crystal	symmetry	case	method	remark	result	measured
Re1 S6 Ta1 W1	Cm	nanosheet, 3L	r2SCAN+D3(BJ)	-	mean nearest-neighbour distance 2.399 Å; thickness between the outermost atoms 15.60 Å; mean interlayer spacing ⟨d⟩ 6.209 Å	-
In3 Zn2	P6₃/mmc	Cd_{In} (10-fold site), 1 in every 18 substituted	DFT-LDA	doubtful: it includes the strain energy of another functional's geometry	ΔE_sub 0.13 eV	-
Ga1 In1 La1 Y1(110) surface	P4mm	d_slab = 10.4 Å	DFT-LDA	doubtful: it includes the strain energy of another functional's geometry	surface energy per unit area 1.09 J m-2	-
Mg2Sc3Ag	P4/mmm	-	GGA-PBEsol	-	electronic density of states near the Fermi level (within about 0.4 eV) 1.084 states/eV per atom; G_VRH 30.88 GPa; Young's modulus (Voigt–Reuss–Hill average) 79.07 GPa; C11 86.03 GPa; C12 52.63 GPa; C13 50.06 GPa	-
Al4 Ge1 Pt1	P4/mmm	-	PET-MAD-S 1.6 (machine-learned potential)	-	mean atomic volume 17.6 A^3/atom	-
Ti5Al11	Pmm2	-	GGA-PBEsol	-	E_form -0.19 eV atom⁻¹	-
S6 Ta3 Te2 W1	P1	-	r2SCAN+D3(BJ)	-	electronic density of states near the Fermi level (within about 0.4 eV) 0.492 states/eV per atom	-
La2Os4Ga3CuC2	I4mm	-	r²SCAN	doubtful: the cell and its end members may not have kept one structure	ΔE_mix vs. P4/mmm LaOs₂Ga₂C and P4/mmm LaOs₂Cu₂C -57.63 meV/atom	-
NbMn4P2	P42/mnm	(001) surface, 7.2 Å film	r²SCAN	-	surface energy per unit area 2.87 J m-2	-
Mo1 Se4 Sn1	Cm	nanosheet, 4L	r2SCAN+rVV10	-	electronic density of states near the Fermi level (within about 0.2 eV) 0.399 states/eV per atom	-
ordered In₀.₇₅Ga₀.₂₅Te₀.₇₅S₀.₂₅	Cm	neutral Ga_{S}, 32-site supercell, all Δμ = 0 relative to the elemental phases	DFT-LDA	doubtful: it includes the strain energy of another functional's geometry	ΔE_f 1.70 eV	-
Fe8 N1	-	(101)-cut slab, ca. 8 Å thick, outermost iron exchanged for cobalt	PBEsol+DMFT	-	largest local d moment surviving at long times in the paramagnet 2.645 μ_B; largest unscreened (instantaneous) d-shell local moment 2.831 μ_B	-
Mo2V2S5Se3	P1	In substituting for Mo (next to 3 S and 3 Se), 1 in 4	HSE06+D3(BJ)	doubtful	M_tot per cell 4.594 μ_B	-
S1 Se1 Sn1	P6₃mc	-	HSE06+D3(BJ)	-	calculated maximum gap around the Fermi energy 1.409 eV; calculated electronic gap between occupied and empty levels 1.409 eV	S1 Se1 Sn1 (alloy, P-3m1): band gap = 1.59 eV (nanostructure, diffuse reflectance)
Be2 N2 Sr1(101) surface	I4/mcm	d_slab = 8.9 Å	DFT-LDA	-	electron affinity (EA) 2.40 eV	-
Na2 Se4 Ta1 V1	P-6m2	-	r²SCAN	doubtful: the gap is so narrow that the bands may be crossed or inverted	calculated bandgap energy 0.13 eV	-